Simulation summary

With vdW-DF2, we obtain for monoclinic In$_{4}$Al$_{4}$P$_{3}$As$_{5}$ in Cm a computed largest spacing between adjacent energy levels near the Fermi level of 0.912 eV and a computed E$_{gap}$ (HOMO-LUMO) of 0.912 eV.
Measurements on ZnSnO3 (R3c) find a band gap of 3.4 eV. With HSE12s, we obtain for LN-type zinc metastannate a computed largest spacing between adjacent energy levels near the Fermi level of 3.600 eV and a computed E$_{gap}$ (HOMO-LUMO) of 3.600 eV.
Calculations on monoclinic BaSi$_{2}$TeO$_{8}$ in C2/m with DD-RSH-CAM yield a computed largest spacing between adjacent energy levels near the Fermi level of 7.049 eV and a computed E$_{gap}$ (HOMO-LUMO) of 7.049 eV.
Calculations on a Ti$_{\mathrm{Si}}$ center in pyrite-type SiN$_{2}$ (1 in every 16 substituted) with DFT (LDA) (remark: doubtful) yield a computed largest spacing between adjacent energy levels near the Fermi level of 2.933 eV.
With HISS, we obtain for a Cr$_{\mathrm{Pt}}$ center in a sheet of MnPt$_{3}$O$_{8}$ (1 in every 9 substituted) (remark: doubtful) a computed largest spacing between adjacent energy levels near the Fermi level of 2.353 eV.
Calculations on an O$_{\mathrm{S}}$ center in rhombohedral AuGaS$_{2}$ in R$\bar{3}$m (1 in every 14 substituted) with r2SCAN-L yield a computed largest spacing between adjacent energy levels near the Fermi level of 1.035 eV and a computed E$_{gap}$ (HOMO-LUMO) of 1.035 eV.
With evGW0@r2SCAN, we obtain for β-KSiH3 in Pnma a computed largest spacing between adjacent energy levels near the Fermi level of 4.682 eV and a computed E$_{gap}$ (HOMO-LUMO) of 4.682 eV.
Measurements on YTaO4 (C2/c) find a band gap of 5.0 eV (transmittance). Calculations on M-yttrium tantalate with MS1 yield a computed largest spacing between adjacent energy levels near the Fermi level of 4.426 eV and a computed E$_{gap}$ (HOMO-LUMO) of 4.426 eV.
With vdW-DF3-opt2, we obtain for the Ba_Rb defect in Cs2RbK2CuSb2 in R-3m, #166 (1 in 4) a computed largest spacing between adjacent energy levels near the Fermi level of 1.026 eV and a computed E$_{gap}$ (HOMO-LUMO) of 0.000 eV.
With DFT-HSE06, we obtain for CsMo3S3 in P63/m (remark: doubtful: the run may have ended in a false, metastable or unconverged electronic or spin state) a computed largest spacing between adjacent energy levels near the Fermi level of 0.256 eV and a computed E$_{gap}$ (HOMO-LUMO) of 0.256 eV.
With DFT-HSE06, we obtain for a neutral Pb-on-Se antisite (next to 3 Ba, 2 Pb and 1 Sr) in Ba2SrPbSe4 in P2/m (32-atom cell) a computed largest spacing between adjacent energy levels near the Fermi level of 0.576 eV, a computed E$_{gap}$ (HOMO-LUMO) of 0.576 eV, a total spin moment m$_{s}$ of the cell of 2 μB and a largest atomic spin magnetic moment of 0.702 μB.
Calculations on a S$_{\mathrm{Te}}$[0] center (next to 2 Ge and 1 Sn) in monoclinic Sn$_{2}$Ge$_{2}$STe$_{3}$ in Pm (32 atoms per supercell) with DD-PBE0 yield a computed largest spacing between adjacent energy levels near the Fermi level of 0.679 eV and a computed E$_{gap}$ (HOMO-LUMO) of 0.679 eV.